{"formula": "IrSbSe", "sg": "No. 198", "case": "in the IrSbS lattice", "xc": "GW (G0W0@r²SCAN)", "calculated VBM–CBM gap [eV]": 1.44}
{"formula": "TiVRu2Si4", "sg": "P4/mmm", "case": "on the lattice of TiVNi2Si4", "xc": "PET-OMat-S (machine-learned potential)", "remark": "without LO-TO splitting", "top zone-centre optical mode [cm^-1]": 441}
{"formula": "BaSrScNbO₆", "sg": "No. 8", "case": "(001) biaxial strain, ε = +1%", "xc": "GW (G0W0@HSE06)", "calculated lowest direct bandgap [eV]": 4.863}
{"formula": "BeSe", "sg": "P42/mnm", "case": "+2% uniaxial strain along [001]", "xc": "DFT (PBEsol)", "strain energy [meV atom⁻¹]": 2.677, "σ_uniaxial (tensile > 0) [GPa]": 2.500}
{"formula": "Mg₄ZnCdO₆", "sg": "No. 12", "xc": "DFT (PBEsol)", "CBM effective mass [m_e]": 0.28}
{"formula": "α-MoTe₂", "xc": "optB88-vdW", "remark": "without LO-TO splitting", "top zone-centre optical mode [cm^-1]": 278, "experiment": "highest zone-centre phonon 290 cm⁻¹ (micro-Raman)"}
{"formula": "Cd₂Si₂P₃As", "sg": "No. 5", "xc": "r²SCAN+D4", "remark": "doubtful: it includes the strain energy of another functional's geometry", "E_f [eV/atom]": -0.26}
{"formula": "Li₃As", "sg": "No. 225", "xc": "WC", "E_f [eV/atom]": -0.70, "experiment": "Li3As (P63/mmc): formation enthalpy -340 kJ/mol"}
{"formula": "Ru", "case": "uniaxial strain ε = -2% along [1-100]", "xc": "GFN1-xTB (tight binding)", "remark": "without LO-TO splitting", "top zone-centre optical mode [cm^-1]": 194}
{"formula": "CsYSnCl₆", "sg": "No. 149", "case": "(0001) biaxial strain, ε = -0.75%", "xc": "hybrid DFT (HSE06)", "calculated lowest direct bandgap [eV]": 4.933}
{"formula": "rhombohedral BaTiO₃", "sg": "No. 160", "case": "uniaxial strain ε = -0.8% along [1-100]", "xc": "MGGAC", "calculated VBM–CBM gap [eV]": 2.78, "experiment": "unstrained BaTiO3 (tetragonal, P4mm): band gap 3.2 eV"}
{"formula": "TiMo₂RuN₂", "sg": "No. 44", "xc": "DFT (LDA)", "DOS near EF (about ±0.2 eV) [states/eV per atom]": 0.524}